First-principles data

PBEsol gives Rb2CuCl3 in I4/mmm, #139 a conduction-band effective mass of 0.43 m₀.

LAK gives BiSeI in P21/m, #11 (+1% biaxial strain in the (100) plane) a hole effective mass (harmonic mean over directions) of 3.797 m₀.

MACE-MPA-0 (machine-learned potential) gives Ag2LiSbTe4 in I-42m, #121 a bulk modulus of 26 GPa.

LDA predicts that Heusler TiFe2Ge (remark: doubtful: the gap is so narrow that the bands may be crossed or inverted) has a calculated band gap of 0.0 eV.

PBEsol predicts that MoNb3CrN5 in Imm2, #44 has a volume per atom of 10 Å3/atom.

When SnSe2 (P-3m1) is measured, the band gap is 1.0 eV. HSE06+D3(BJ) predicts that SnSe2 in Pa-3, #205 has a calculated band gap of 0.0 eV.

PET-OMat-S (machine-learned potential) gives In4Al3NSb6 in R3m, #160 a GH of 10.32 GPa, a Hill-averaged Young's modulus of 28.68 GPa, a C11 of 53.29 GPa, a C12 of 46.06 GPa, a C13 of 25.92 GPa and a C33 of 86.24 GPa.

PBEsol predicts that Y2Pt4ZnAl3 in P-4m2, #115 has an electronic density of states near the Fermi level (within about 0.2 eV) of 0.479 states/eV per atom.

PBEsol predicts that NaAlTe2 in I-42d, #122 has a C44 of 10.86 GPa.

LDA gives wurtzite InSb (+1.2% uniaxial strain along [0001]) a ΔE vs. the undeformed cell of 0.968 meV/atom and a uniaxial stress (tension positive) of 0.987 GPa.

LAK predicts that TaWCSi in R3m, #160 has an electronic density of states near the Fermi level (within about 0.2 eV) of 0.677 states/eV per atom and a ⟨vF⟩ of 4.462 10⁵ m/s.

Measurements on UCu2Si2 (I4/mmm) find a net moment of 0.35 μB/atom (at 2 K, by magnetisation measurements, on a single crystal). HSE06 predicts that UCu2Si2 in P4/nmm, #129 has a magnetic moment per atom of 0.4 μ_B/atom.

r²SCAN+D3(BJ)-ATM predicts that C2N2O6S2 in C2/c, #15 (at 6 GPa) has a conduction-band effective mass of 2.75 m₀.

In the lab, ZrSe3 (P21/m) at ambient pressure shows a band gap of 1.1 eV (single crystal, 295 K, optical absorption). LDA gives ZrSe3 in Cmcm, #63 (at 2 GPa) (remark: doubtful: the gap is so narrow that the bands may be crossed or inverted) a calculated band gap of 0.0 eV.

PET-OMat-S (machine-learned potential) gives Nb2MnPd9 in P4/mmm, #123 a C44 of 94.16 GPa, a ν (Hill average) of 0.304, a polycrystalline longitudinal sound velocity of 5.046 km/s, a transverse elastic wave velocity in the polycrystal of 2.677 km/s and a Debye temperature ΘD from the average sound velocity of 356.9 K.

HSEsol predicts that MgLi2SiS4 in I-42m, #121 (on the lattice of MgLi2SiSe4) has a calculated band gap of 3.6 eV.

PBEsol predicts that In2BiSe in Fd-3m, #227 has an electronic density of states near the Fermi level (within about 0.4 eV) of 0.488 states/eV per atom, an ω_max(Γ) of the simulation cell of 121.5 cm⁻¹ and a ΔE relative to the C2/m configuration of 33.16 meV/atom.

PBEsol predicts that Ba2SnTiO6 in Fm-3m, #225 (-3% uniaxial strain along [110]) has a volume per atom of 13 Å3/atom.

r²SCAN-L gives YOI in P4/nmm, #129 a calculated band gap of 3.7 eV.

When Cd0.75Hg0.25Te (alloy, F-43m) is measured, the optical gap is 1.03 eV (film, electrodeposited, annealed at 300 C, optical absorption). PBE0-1/3 predicts that Cd3HgTe4 in Fmm2, #42 has a calculated band gap of 2.2 eV.

SCAN0 gives 2H-CsNiF3 (spins alternating (0001) planes) a calculated band gap of 8.3 eV.

r2SCAN predicts that Ag5Pd5Sn2 in Pmm2 (Pmm2 order with 17% unlike pairs) has a volume per atom of 17 Å3/atom.

r2SCAN predicts that Co2NiCuAl4 in Pmm2, #25 has an electronic density of states near the Fermi level (within about 0.2 eV) of 0.336 states/eV per atom, a GH of 100.4 GPa, a Hill-averaged Young's modulus of 253.2 GPa, a ν (Hill average) of 0.261, a polycrystalline longitudinal sound velocity of 7.107 km/s and a transverse elastic wave velocity in the polycrystal of 4.043 km/s.

r²SCAN+rVV10 gives Nb2Sn3SSe9 in P3m1 (+4.5% biaxial strain in the (0001) plane, other dimensions held) an electronic density of states near the Fermi level (within about 0.4 eV) of 0.367 states/eV per atom, a ΔE vs. the undeformed cell of 43.03 meV/atom and an average of the two in-plane principal stresses (tension taken as positive) of 5.761 GPa.